When corundum-type In2O3 (R-3c) is calculated with DFT-HSE06, the cell volume per atom is 12.7 Å³ per atom. Experimentally, it has a volume of 12.61 Å³/atom (diffraction).

We ran DFT-r2SCAN on Ba3V2O7 (I4/mmm) and found that its cell volume per atom is 13.8 Å³ per atom.

When AuScO2 (R-3m) is calculated with DFT-HSE06, the cell volume per atom is 13.8 Å³ per atom.

When Sn2Mg2SSe3 (P3m1) is calculated with DFT-HSE06, the cell volume per atom is 30.6 Å³ per atom.

We ran PET-MAD-S 1.6 (machine-learned potential) on BSc3N4 (Imm2) and found that its cell volume per atom is 12.3 Å³ per atom.

When Pb2BeSTe2 (I4/mmm) is calculated with DFT-r2SCAN, the cell volume per atom is 30.8 Å³ per atom.

When As2O3 (P63mc) (pressure: 12 GPa) is calculated with CHGNet 0.3.0 (machine-learned potential), the cell volume per atom is 10.8 Å³ per atom. As measured, As2O3 (P21/c) at ambient pressure has a volume of 15.41 Å³/atom (diffraction).

When AgSn2Sb (R-3m) (-1% biaxial strain in the (0001) plane) is calculated with DFT-r2SCAN, the cell volume per atom is 26.1 Å³ per atom.

When SrAg3Al2 (P6/mmm) (-1.5% uniaxial strain parallel to [0001]) is calculated with r²SCAN+rVV10, the cell volume per atom is 20.3 Å³ per atom.

When YCoGe2 (Cmcm) is calculated with DFT-HSE06, the cell volume per atom is 17.4 Å³ per atom.

When Zr3NbAl2C2 (P-3m1) is calculated with SevenNet-l3i5 (machine-learned potential), the cell volume per atom is 16.9 Å³ per atom.

When Cs3In3P2 (R-3m) is calculated with DFT-r2SCAN, the cell volume per atom is 33.7 Å³ per atom.

We ran DFT-r2SCAN on Sr2HfTiSe6 (P4mm) (pressure: 1 GPa) and found that its cell volume per atom is 26.4 Å³ per atom.

We ran SevenNet-l3i5 (machine-learned potential) on Li4WO5 (I4) and found that its cell volume per atom is 9.3 Å³ per atom.

We ran SevenNet-l3i5 (machine-learned potential) on Y2ScAlO6 (R-3) (+1.6% uniaxial strain parallel to [0001]) and found that its cell volume per atom is 11.8 Å³ per atom.

When In3Al3P5Sb (P3m1) (-3% biaxial strain in the (10-10) plane) is calculated with DFT-PBEsol, the cell volume per atom is 23.2 Å³ per atom.